Computed values

Task: estimate the r²SCAN+D3(BJ) result for Y2SH4 (space group R-3m).
Answer: volume 11.7 Å^3/atom

Task: estimate the DFT-r2SCAN result for hcp titanium (+1.2% biaxial strain parallel to (10-10)) (remark: without LO-TO splitting).
Answer: highest-frequency Γ mode without LO–TO splitting 154 1/cm

Task: estimate the BEEF-vdW result for intermetallic ZrCr2Mn (space group F-43m).
Answer: volume 13.7 Å^3/atom

Task: estimate the optB86b-vdW result for the titanium molybdenum silicide Ti3Mo3Si4 (space group Amm2) (remark: doubtful: it includes the strain energy of another functional's geometry).
Answer: formation energy -0.59 eV per atom

Task: estimate the DFT-PBEsol result for the yttrium silver oxide YAgO (space group P4/nmm) (remark: without LO-TO splitting).
Answer: highest-frequency Γ mode without LO–TO splitting 544 1/cm

Q: What does DFT-HSE06 give for PbSiC (space group P-3m1)?
A: The wavenumber of the lowest-lying optical phonon at the Brillouin zone centre (negative if imaginary) is -27.93 1/cm.

Task: estimate the r²SCAN+D3(BJ) result for 2H-tantalum disulfide (+1.5% biaxial strain parallel to (0001)).
Answer: wavenumber of the lowest-lying optical phonon at the Brillouin zone centre (negative if imaginary) 25.84 1/cm

Q: What does DFT-HSE06 give for PbSn4SeTe4 (space group I4mm)?
A: The theoretical Eg is 0.36 eV.

Q: What does rVV10 give for SnSb4Se7 (space group P-3m1)?
A: The elastic stiffness coefficient c44 is 27.25 GPa and the polycrystalline Poisson's ratio ν (Hill average) is 0.254.

Q: What does M08-SO give for the calcium zinc oxide CaZn3O4 (space group Amm2)?
A: The theoretical lowest direct band-gap energy E_dir is 5.297 eV.

Q: What does PET-MAD-S 1.6 (machine-learned potential) give for the titanium vanadium carbide TiV3C4 (space group Pmm2)?
A: The compression modulus is 193 GPa.

Q: What does LAK give for the potassium silver gold oxide K6AgAuO2 (space group P-6m2)?
A: The electron effective mass is 0.75 m_e.

Q: What does DFT-PBEsol give for Zn2Pb2BiAsSb2 (space group P1)?
A: The compression modulus is 43 GPa.

Task: estimate the DFT-r2SCAN result for ScRuCoP2 (space group I-4m2).
Answer: volume 13.6 Å^3/atom

Task: estimate the DFT-HSE06 result for IrO3 (space group P6322).
Answer: theoretical Eg 0.00 eV

Q: What does DFT-r2SCAN give for Ti2N2O (space group I4/mmm) (remark: doubtful)?
A: The electron effective mass is 0.32 m_e.

Task: estimate the PET-OMat-S (machine-learned potential) result for LuMoN3 (space group Ama2).
Answer: shear modulus (VRH average) 56.99 GPa, Young's modulus E in the Hill approximation 150.1 GPa, polycrystalline Poisson's ratio ν (Hill average) 0.317, speed of sound (longitudinal, polycrystalline) 5.381 km s⁻¹, polycrystalline transverse sound velocity 2.783 km s⁻¹ and Debye temperature from elastic wave velocities 383.7 K

Q: What does DFT-HSE06 give for LiCuInAlTeS3 (space group P1)?
A: The formation energy is -0.90 eV per atom.

Task: estimate the r²SCAN+D3(BJ) result for ordered SnS1.5Se0.5 (space group Pmn21).
Answer: volume 23.9 Å^3/atom

Task: estimate the DFT-r2SCAN result for Au2ZnGeSe4 (space group I-42m).
Answer: D(E) averaged from about 0.2 eV below to about 0.2 eV above EF 0.049 states/eV per atom

Q: What does DFT-r2SCAN give for ζ′-Au5Sn (at a pressure of 15 GPa)?
A: The volume is 16.8 Å^3/atom.
As measured, Au5Sn (R32) at ambient pressure has a volume of 17.88 Å³/atom (diffraction).

Q: What does r²SCAN+D3(BJ) give for ordered PtSSe0.5Te0.5 (space group Pm) (+1.5% shear, axes [010] and [100]) (remark: without LO-TO splitting)?
A: The highest-frequency Γ mode without LO–TO splitting is 307 1/cm.

Q: What does DFT-r2SCAN give for A15 Nb3Rh (-0.75% biaxial strain parallel to (001))?
A: The D(E) averaged from about 0.2 eV below to about 0.2 eV above EF is 0.665 states/eV per atom, the elastic strain energy is 2.707 meV atom⁻¹ and the mean in-plane stress σ∥ (positive = tensile) is -3.414 GPa.

Task: estimate the PET-OMAD-S (machine-learned potential) result for scheelite-type silver pertechnetate (space group I41/a).
Answer: volume 13.1 Å^3/atom
Measurements on it find a volume of 13.84 Å³/atom (100 K, diffraction).

Task: estimate the PET-OMat-S (machine-learned potential) result for Sc3RuGaAl2Ge2 (space group Amm2).
Answer: compression modulus 100 GPa

Q: What does DFT-r2SCAN give for the strontium gold arsenide SrAuAs (space group P-6m2)?
A: The volume is 25.0 Å^3/atom.

Q: What does DFT-r2SCAN give for ordered Mg0.5Hg0.25Zn0.25Se (space group I-42m)?
A: The formation energy is -1.00 eV per atom.

Q: What does DFT-PBEsol give for intermetallic WTaAl2 (space group Cmmm)?
A: The formation energy is -0.06 eV per atom.

Q: What does DFT-PBEsol give for FeSeS (space group Pmn21)?
A: The electron effective mass is 1.59 m_e.

Q: What does MACE-MPA-0 (machine-learned potential) give for In2SMoO8 (space group Cmmm)?
A: The shear modulus (VRH average) is 83.53 GPa, the Young's modulus E in the Hill approximation is 215.5 GPa, the polycrystalline Poisson's ratio ν (Hill average) is 0.290, the speed of sound (longitudinal, polycrystalline) is 6.950 km s⁻¹, the polycrystalline transverse sound velocity is 3.781 km s⁻¹ and the Debye temperature from elastic wave velocities is 556.3 K.

Q: What does DFT-r2SCAN give for KTlInTaSe4 (space group I222)?
A: The volume is 31.5 Å^3/atom.

Q: What does HLE17 give for HfSe2BrCl (space group P1) (remark: doubtful)?
A: The electron effective mass is 2.98 m_e.